Computed values

r²SCAN predicts that La3Pt2CuAu3 (P-62m, #189) has a bulk modulus of 99 GPa.
r²SCAN predicts that La4CuMn3P3O4Te (P4/nmm, #129) has a bulk modulus of 78 GPa.
r²SCAN predicts that Ti3SiC2 (P63/mmc, #194) has a bulk modulus of 193 GPa. In experiments on it, the bulk modulus is 206 GPa (diamond-anvil cell XRD).
r2SCAN+rVV10 gives NaLiS (P4/nmm, #129) a bulk modulus of 39 GPa.